Te2O3F2 (space group P-1, #2), (001) biaxial strain, ε = -1% by r²SCAN+D3(BJ) (remark: without LO-TO splitting) => highest phonon wavenumber at q = 0 (without LO–TO splitting) 735 cm^-1
Pb3Sn3S4Se2 (space group P3m1), +2% uniaxial strain along [0001] by GGA-PBEsol (remark: without LO-TO splitting) => highest phonon wavenumber at q = 0 (without LO–TO splitting) 230 cm^-1
CsNa2CuO2 (space group I4/mmm, #139) by SevenNet-l3i5 (machine-learned potential) (remark: without LO-TO splitting) => highest phonon wavenumber at q = 0 (without LO–TO splitting) 589 cm^-1
MgIn2GeN4 (space group I-42m), -1.5% biaxial strain in the (100) plane by GGA-PBEsol (remark: without LO-TO splitting) => highest phonon wavenumber at q = 0 (without LO–TO splitting) 688 cm^-1
ferroelectric LiTaO3 (space group R3c) by GGA-PBEsol (remark: without LO-TO splitting) => highest phonon wavenumber at q = 0 (without LO–TO splitting) 903 cm^-1
In4PAs2Sb (space group P-42m, #111) by PET-OMAD-S (machine-learned potential) (remark: without LO-TO splitting) => highest phonon wavenumber at q = 0 (without LO–TO splitting) 286 cm^-1
IrAl5 (space group Pmmm, #47), (010) biaxial strain, ε = +1.6% by PET-OMAD-S (machine-learned potential) (remark: without LO-TO splitting) => highest phonon wavenumber at q = 0 (without LO–TO splitting) 387 cm^-1
TiAgZnAl (space group F-43m, #216) by GGA-PBEsol (remark: without LO-TO splitting) => highest phonon wavenumber at q = 0 (without LO–TO splitting) 236 cm^-1
BaLa2O2 (space group I4/mmm, #139), with the lattice vectors of BaY2O2 by GGA-PBEsol (remark: without LO-TO splitting) => highest phonon wavenumber at q = 0 (without LO–TO splitting) 443 cm^-1
ZnPb3S4 (space group C2/m, #12) by GGA-PBEsol (remark: without LO-TO splitting) => highest phonon wavenumber at q = 0 (without LO–TO splitting) 269 cm^-1
ScNb2Al4 (space group I4/mmm) by SevenNet-0 (machine-learned potential) (remark: without LO-TO splitting) => highest phonon wavenumber at q = 0 (without LO–TO splitting) 336 cm^-1
TiNbGe (space group I4/mmm) by GGA-PBEsol (remark: without LO-TO splitting) => highest phonon wavenumber at q = 0 (without LO–TO splitting) 310 cm^-1
Cu2InGaS4 (space group I-4), on the lattice of Cu2InGaSe4 by r2SCAN meta-GGA (remark: without LO-TO splitting) => highest phonon wavenumber at q = 0 (without LO–TO splitting) 384 cm^-1
MoV (space group Pm-3m, #221) by PET-OMat-S (machine-learned potential) (remark: without LO-TO splitting) => highest phonon wavenumber at q = 0 (without LO–TO splitting) 290 cm^-1
LaGaZn (space group C2/m, #12) by MACE-MPA-0 (machine-learned potential) (remark: without LO-TO splitting) => highest phonon wavenumber at q = 0 (without LO–TO splitting) 185 cm^-1
NaCaCdP (space group F-43m) by PET-OMAD-S (machine-learned potential) (remark: without LO-TO splitting) => highest phonon wavenumber at q = 0 (without LO–TO splitting) 191 cm^-1
rhombohedral KNbO3 (space group R3m), +0.75% uniaxial strain along [1-100] by GGA-PBEsol (remark: doubtful: the cells may differ in a second way, such as a distortion that only some of them made, so their differences needn't come from the stated change; without LO-TO splitting) => highest phonon wavenumber at q = 0 (without LO–TO splitting) 572 cm^-1; vs experimental value: unstrained KNbO3 (R3m): highest zone-centre phonon 600 cm⁻¹ (A1(TO) frequency)
cubic Zr3N4, +2% (001) biaxial strain, out-of-plane dimension fixed by HSE06 hybrid DFT (remark: without LO-TO splitting) => highest phonon wavenumber at q = 0 (without LO–TO splitting) 679 cm^-1
SnS2 (space group Pbcn, #60) by MACE-MPA-0 (machine-learned potential) (remark: without LO-TO splitting) => highest phonon wavenumber at q = 0 (without LO–TO splitting) 298 cm^-1; vs experimental value: SnS2 (P-3m1): highest zone-centre phonon 339 cm⁻¹ (single crystal, room-temperature far-infrared reflectivity)
NbV3Ni8 (space group Immm, #71), +1% (001) biaxial strain, out-of-plane dimension fixed by CHGNet 0.3.0 (machine-learned potential) (remark: without LO-TO splitting) => highest phonon wavenumber at q = 0 (without LO–TO splitting) 234 cm^-1
TiIrP (space group F-43m, #216) by WC (remark: without LO-TO splitting) => highest phonon wavenumber at q = 0 (without LO–TO splitting) 288 cm^-1
Ru2NiAl3 (space group P-3m1, #164), at p = 2.5 GPa by GGA-PBEsol (remark: without LO-TO splitting) => highest phonon wavenumber at q = 0 (without LO–TO splitting) 369 cm^-1
B4PAs2Sb (space group R3m), +1% biaxial strain in the (11-20) plane by GGA-PBEsol (remark: without LO-TO splitting) => highest phonon wavenumber at q = 0 (without LO–TO splitting) 761 cm^-1
NiZnTe (space group F-43m, #216) by GGA-PBEsol (remark: without LO-TO splitting) => highest phonon wavenumber at q = 0 (without LO–TO splitting) 170 cm^-1
SnGe8C3 (space group Pmm2, #25) by GGA-PBEsol (remark: without LO-TO splitting) => highest phonon wavenumber at q = 0 (without LO–TO splitting) 708 cm^-1
Ta2CrRh9 (space group P-3m1, #164) by r2SCAN meta-GGA (remark: without LO-TO splitting) => highest phonon wavenumber at q = 0 (without LO–TO splitting) 254 cm^-1
Nb2Pb (space group I4/mmm, #139) by HSE06 hybrid DFT (remark: without LO-TO splitting) => highest phonon wavenumber at q = 0 (without LO–TO splitting) 210 cm^-1
In4AlGaP2As4 (space group Cm, #8) by r2SCAN meta-GGA (remark: without LO-TO splitting) => highest phonon wavenumber at q = 0 (without LO–TO splitting) 356 cm^-1
Al2B2P3As (space group P3m1, #156) by r2SCAN meta-GGA (remark: without LO-TO splitting) => highest phonon wavenumber at q = 0 (without LO–TO splitting) 730 cm^-1
RbSc2Cl7 (space group Cmmm), -3% biaxial strain in the (001) plane by GGA-PBEsol (remark: without LO-TO splitting) => highest phonon wavenumber at q = 0 (without LO–TO splitting) 341 cm^-1
LuAuSTe (space group R-3m) by rVV10 (remark: without LO-TO splitting) => highest phonon wavenumber at q = 0 (without LO–TO splitting) 284 cm^-1
NbNi3 (space group Pmmn, #59), uniaxial [010] strain of -2% by PET-OMAD-S (machine-learned potential) (remark: without LO-TO splitting) => highest phonon wavenumber at q = 0 (without LO–TO splitting) 278 cm^-1